DFT results

| Crystal | Space group | Case | Method | Remark | Result | measured |
|---|---|---|---|---|---|---|
| Hf2Ta3Nb2C7 | #107 | - | AM05 | - | electronic density of states near the Fermi level (within about 0.4 eV) 0.304 states/eV per atom | - |
| SnGeS3 | #14 | - | LDA | - | cell volume per atom 23 Å^3/atom | volume 24.47 Å³/atom (diffraction) |
| Mg5Zn2In | Fmmm | Sn substituting for In, 1 in 4 | PBEsol | - | substitution energy E_sub -0.2 eV | - |
| In6GaAlN8 | #8 | neutral vacant In site (site 4 of 6), simulation box of 32 atoms | vdW-DF2 | - | total spin magnetic moment of the cell 2.999 μB; largest local spin magnetic moment μ_spin 0.485 μB | - |
| Sn2BiSbSeS4 | Cm | - | PBEsol | - | mixing energy relative to Sn2BiSbSe5 and Sn2BiSbS5 in the Cm structure 0.203 meV atom⁻¹ | - |
| CaCuAuSiSe4 | #5 | - | SOGGA | doubtful: the gap is so narrow that the bands may be inverted | effective mass of electrons 0.24 m0 | - |
| Ag5Pb2O6 | #162 | neutral interstitial B, simulation box of 26 atoms | PBEsol | - | electronic density of states near the Fermi level (within about 0.4 eV) 0.089 states/eV per atom | - |
| ordered Ge0.625Si0.375 | #38 | neutral interstitial Si, simulation box of 48 atoms | evGW0@r²SCAN | - | calculated max. energy gap near E_F 0.499 eV; calculated ε(lowest unoccupied) − ε(highest occupied) 0.499 eV | - |